Calculated properties

Within DFT-r2SCAN, Be$_3$CdSTe$_3$ (R3m, rhombohedral) is found to have a calculated lowest direct bandgap of 2.081 eV.

PdAlSn (F-43m) was studied in DFT-PBEsol, where its volume equals 19.3 A^3/atom.

Within DFT-PBEsol, ZrZn$_2$O$_4$ (Imma, orthorhombic) is found to have an effective mass of electrons of 0.33 m_e.

Within DFT (LDA), Al$_3$Cu$_2$RhZr$_3$ (P-62m, hexagonal) is found to have a ΔE$_f$ of -0.62 eV/atom.

CoRhBaP$_2$ (I-4m2, tetragonal) was studied in WC, where its volume equals 18.4 A^3/atom.

Ba6InGaO10 (I-42m) (+3% biaxial strain in the (001) plane, other dimensions held) was studied in DFT-PBEsol (remark: without LO-TO splitting), where its ω$_{max}$(Γ) equals 596 1/cm.

TiLiKRbOF$_5$ (Imm2, orthorhombic) was studied in DFT-r2SCAN, where its volume equals 13.4 A^3/atom.

YAlCO (P63mc) was studied in DFT (LDA), where its ΔE$_f$ equals -1.81 eV/atom.

RuNbHfN$_3$ (P312, trigonal) was studied in r2SCAN+rVV10, where its volume equals 10.8 A^3/atom.

Within DFT-r2SCAN, NiSc$_2$Mg$_2$ (Fmmm, orthorhombic) is found to have a density of states within about 0.4 eV of the Fermi energy of 0.597 states/eV per atom and a Γ-point frequency of the computational cell's topmost phonon branch of 271.8 1/cm.

CuAu$_3$Hf$_2$ (P4mm, tetragonal) was studied in DFT-PBEsol, where its volume equals 17.2 A^3/atom.

ordered GaSn$_{0.5}$Ge$_{0.5}$Se (R3m, rhombohedral) was studied in rVV10 (remark: without LO-TO splitting), where its ω$_{max}$(Γ) equals 258 1/cm.

LaMn2AlGaGe (P4mm) was studied in DFT-HSE06 (remark: doubtful: it relaxed to a cell whose proportions differ from the given one's by over 8%), where its calculated band gap E$_g$ equals 0.00 eV.

Within PET-OMat-S+D3(BJ) (machine-learned potential), Hg$_2$CdS$_3$ (P1, triclinic) is found to have a Γ-point frequency of the computational cell's topmost phonon branch of 330.6 1/cm and a mixing energy relative to HgS and CdS in the P3221 structure of 9.216 meV atom⁻¹.

SnCu$_2$Ca$_2$ (Cmmm, orthorhombic) (using the Y$_2$Cu$_2$Sn cell parameters) was studied in DFT-HSE06 (remark: without LO-TO splitting), where its ω$_{max}$(Γ) equals 208 1/cm.

ZrSiC2 (P3m1) (at 7.5 GPa) was studied in PET-OMat-S+D3(BJ) (machine-learned potential), where its volume equals 12.7 A^3/atom.

ordered Sn$_{0.9}$Si$_{0.1}$ (R3m, rhombohedral) ((0001) in-plane biaxial strain of +2%) was studied in PET-MAD-S 1.6 (machine-learned potential), where its elastic strain energy equals 7.162 meV atom⁻¹ and its ⟨σ$_∥$⟩ (tension positive) equals 1.651 GPa.

Within HISS, Al$_2$Ga$_4$N$_3$P$_3$ (P3m1, trigonal) is found to have a calculated lowest direct bandgap of 0.561 eV and a hole eff. mass (directional harmonic avg.) of 0.325 m_e.

Ag$_3$RbTe$_2$ (P-3m1, trigonal) ((0001) in-plane biaxial strain of +1.6%) was studied in DFT-r2SCAN, where its out-of-plane strain normal to (0001) equals -2.530 %.

MnS$_2$ (R-3m, rhombohedral) was studied in DFT-HSE06, where its calculated band gap E$_g$ equals 0.31 eV. Measurements on MnS2 (Pa-3) find a band gap of 2.0 eV (approximate value quoted from Zhou et al.).

ordered Ga$_{0.6}$Al$_{0.4}$As$_{0.2}$Sb$_{0.8}$ (R3m, rhombohedral) (-1.6% [0001] uniaxial strain) was studied in DFT (LDA), where its calculated band gap E$_g$ equals 0.00 eV.

Within DFT-r2SCAN, ScLiTe$_2$ (R-3m, rhombohedral) is found to have an effective mass of electrons of 0.54 m_e.

Within DFT-PBEsol, ordered Sc$_{0.25}$In$_{0.5}$Al$_{0.25}$N (Amm2, orthorhombic) is found to have an effective mass of electrons of 0.19 m_e.

Within DFT-r2SCAN, CuAg2Al3O6 (C2/m) is found to have a mean Cu–neighbor distance (2 nearest neighbors) of 1.946 angstrom and a mean Ag–neighbor distance (2 nearest neighbors) of 2.069 angstrom.